## Cs3O4Re [Imm2], As(O) center (5-fold site), dopant: As, 25%
HSEsol results
remark: doubtful: the run may have ended in a false, metastable or unconverged electronic or spin state
theoretical largest E_g near the Fermi energy: 1.992 eV
theoretical HOMO-LUMO gap: 0.000 eV

## HfSi4Ti5 [P4/m]
PET-MAD-S 1.6 (machine-learned potential) results
bulk modulus B_0: 126 GPa

## BrOSc, neutral Sc(Br) center in a sheet, supercell of 24 atoms
PBEsol+SOC results
total magnetic moment per cell: 2 μB
maximum site-projected spin moment: 0.689 μB
magnitude of the largest atomic orbital magnetic moment: 0.008 μB

## Al3PtRu2 [Cmmm]
HISS+SOC results
N(E) within ~0.4 eV of E_F: 0.174 states/eV per atom

## CFeY [P42/mmc], neutral v(C) center, supercell of 24 atoms
DFT-r2SCAN results
remark: doubtful
N(E) within ~0.4 eV of E_F: 0.559 states/eV per atom
total magnetic moment per cell: 14.58 μB

## AsO6PbPt [P312]
DFT-r2SCAN results
cell parameter a: 5.095 Å
c: 5.042 Å

## O4Sn2Ti [P42/mbc], Pd(Sn) center, 1 of 8 replaced
DFT-r2SCAN results
remark: doubtful
substitution energy E_sub: 2.29 eV

## CaCu4O4Sr [I-4m2]
AM05 results
theoretical VBM–CBM gap: 1.61 eV

## TiS3 [P21/m], Co substituting for Ti, 1 in 8
DFT-HSE06 results
remark: doubtful: a hybrid seldom loses a moment, so this one has probably kept a false state from its start
theoretical largest E_g near the Fermi energy: 1.113 eV
theoretical HOMO-LUMO gap: 0.000 eV
total magnetic moment per cell: 0.000 μB
maximum site-projected spin moment: 0.020 μB
observed: undoped TiS3 (P21/m): band gap = 0.9 eV (77 K, photocurrent spectroscopy)

## HfNb2Si2, slab cut parallel to the (100) plane, slab thickness of about 10 Å, surface indexed in the ordered cell
DFT-HSE06 results
work function: 4.09 eV

## GePtTe [Pca21], (0 1 0) face, t_film = 12.6 Å
DFT-r2SCAN results
E_vac − E_CBM: 5.03 eV

## AgInTi, slab cut parallel to the (11-20) plane, thickness ≈ 9 Å
HSE12s results
theoretical VBM–CBM gap: 0.00 eV

## Mo8Nb3W [Immm], (0 0 1) face, t_film = 4.7 Å
DFT-r2SCAN results
work function: 3.90 eV

## Cl6NaTl2Y [R-3]
DFT-PBEsol results
direction-averaged hole mass m_h (harmonic mean): 5.168 m_e
shear modulus (VRH average): 5.75 GPa
Young's modulus (Voigt–Reuss–Hill average): 15.47 GPa
elastic constant C11: 27.94 GPa
elastic constant C12: 16.82 GPa

## Al4CuNi5 [P4/mmm]
DFT-r2SCAN results
cell parameter a: 2.878 Å
c: 13.95 Å
volumetric mass density: 6.683 g/cc
mean nearest-neighbour distance: 2.460 Å
shortest interatomic contact: 2.435 Å

## C3Si2Ta [Cmc21], (1 1 0) face, t_film = 9.8 Å
DFT-r2SCAN results
work function: 3.50 eV